Calculated properties

PBE+U predicts that NiPS3 in C2/m has a spin magnetic moment μS on the nickel atom of 1.57 μ_B. Measurements on NiPS3 (C2/m) find an ordered moment of 1.05 μB (for Ni, by neutron diffraction).
rVV10 predicts that K2WO4 in C2/m has a calculated energy gap of 4.28 eV.
DD-r2SCANH gives CsDyZnTe3 in Cmcm (lattice parameters and atomic positions from r2SCAN+rVV10) (remark: 4f levels left out) a calculated smallest direct band-gap energy Eg,dir of 2.54 eV. Experimentally, CsDyZnTe3 (Cmcm) has a band gap of 2.12 eV (approximate value).
LDA predicts that Ni2Mo3O8 in P6_3mc has a magnetic moment of 0.00 μB per atom.
HSE06+D3 predicts that α-Sr3(PO4)2 in R-3m has a mean atomic volume of 12.4 Å^3/atom. Experimentally, it has a volume of 12.76 Å³/atom (300 K, diffraction).
AM05 gives B2 ScIr in Pm-3m an enthalpy of formation of -0.96 eV atom⁻¹. As measured, it has a formation enthalpy of -179.4 kJ/mol, or -0.9297 eV/atom (powder, direct synthesis calorimetry).
revPBE predicts that n = 2 Ruddlesden–Popper Sr3Ti2O7 has a calculated energy gap of 1.90 eV. Measurements on Sr3Ti2O7 (I4/mmm) find a band gap of 3.14 eV (powder, UV-visible diffuse reflectance).
r2SCANh gives K3B6O10Br in R3m a calculated smallest direct band-gap energy Eg,dir of 6.67 eV.
PBE+U gives InVO4 in Cmcm a unit-cell parameter a of 5.795 Å, a length of lattice vector b of 8.703 Å and a length of lattice vector c of 6.740 Å. In experiments on it, a = 5.765, b = 8.542, c = 6.592 Å (diffraction, on the paper's own axes).
HSE06+D3 predicts that SrBi2Nb2O9 in Cmc21 has an enthalpy of formation of -2.36 eV atom⁻¹.
LDA predicts that Ba2B10O17 in P-1 has a mean atomic volume of 10.3 Å^3/atom. When it is measured, the volume is 10.64 Å³/atom (296 K, diffraction).
LAK gives beryllium aluminium silicate in P6/mcc a calculated energy gap of 5.95 eV. When Be3Al2Si6O18 (P6/mcc) is measured, the band gap is 8.9 eV (single crystal, 300 K, estimate from VUV reflection and luminescence excitation spectra).